Within r²SCAN+rVV10, monoclinic NiIrCl6 [C2, No. 5] is found to have an energy cost of exfoliation per unit area (ΔE_exf) of 16.1 meV/Å^2.

The (20-1) face of monoclinic Ba3Mo2O8 [C2/c, No. 15] was studied in r2SCAN, where its surface formation energy equals 0.53 J/m2.

orthorhombic TmBiO3 [Ibca, No. 73] was studied in r2SCAN (remark: 4f moments left out), where its magnetic moment equals 0.00 Bohr magnetons per atom.

orthorhombic LaCrO3 [Pnma, No. 62] was studied in r2SCAN, where its max. atomic moment equals 2.33 μ_B, its saturation magnetisation μ_0M_s equals 0.00 T and its energy by which FM order is favored over the best competing order equals -80 meV per magnetic atom. When it is measured, the ordered moment is 2.49 μB (powder, for Cr, neutron diffraction).

Within r²SCAN+D4, rhombohedral BiSbTe3 [R3m, No. 160] is found to have a formation energy from the elements of -0.20 eV atom⁻¹.

Within r²SCAN+DMFT at 600 K with no U on the anions, paramagnetic, cubic Ni2SiO4 [Fd-3m, No. 227] (double counting: following, kelvin: 600) is found to have a PM-state E_gap (DMFT) of 4.4 eV, a maximum single-axis long-lived local moment of the paramagnetic phase from DMFT of 1.84 μ_B and a largest single-axis instantaneous local moment from dynamical mean-field theory of 1.88 μ_B.

Within r²SCAN+U+rVV10, Sr2MoO4 [Cmce] is found to have a max. atomic moment of 0.99 μ_B, a saturation magnetisation μ_0M_s of 0.00 T and an energy by which FM order is favored over the best competing order of -77 meV per magnetic atom.

Within r²SCAN+U ΔSCF, scaled to measurement, orthorhombic YSeBr [Pmmn, No. 59] is found to have a predicted lowest Ce³⁺ 4f → 5d excitation energy of 3.01 eV.

Within r²SCAN+rVV10, trigonal BiPd2Te3 [P-3m1, No. 164] is found to have a shear modulus G of 23 GPa and a Young's modulus (Y) of 62 GPa.

Within RPBE, the (100) face of monoclinic Li2Mn4N3 [P2_1/c, No. 14] is found to have an Ead of H using RPBE of -0.01 eV.

Within r²SCAN+rVV10, the (20-21) face of hexagonal ThRu3Si2 [P6/mmm, No. 191] is found to have a surface formation energy of 2.20 J/m2.

Within r2SCAN, tetragonal CaRh2Si2 [I4/mmm, No. 139] is found to have a volume of 16.6 Å³ per atom.

The (301) face of tetragonal Nd2ScSi2 [P4/mbm, No. 127] was studied in r2SCAN, where its surface formation energy equals 1.32 J/m2.

Within r2SCAN, rhombohedral Bi8Te3 [R-3m, No. 166] is found to have a magnetic moment of 0.00 Bohr magnetons per atom.

trigonal RbLiSnF6 [P-31c, No. 163] was studied in r²SCAN+rVV10, where its shear modulus G equals 13 GPa and its Young's modulus (Y) equals 35 GPa.

triclinic Cd4Te6O13Cl6 [P-1, No. 2] was studied in HSE06, where its computed lowest direct bandgap equals 4.73 eV and its computed E_gap with SO coupling equals 4.60 eV.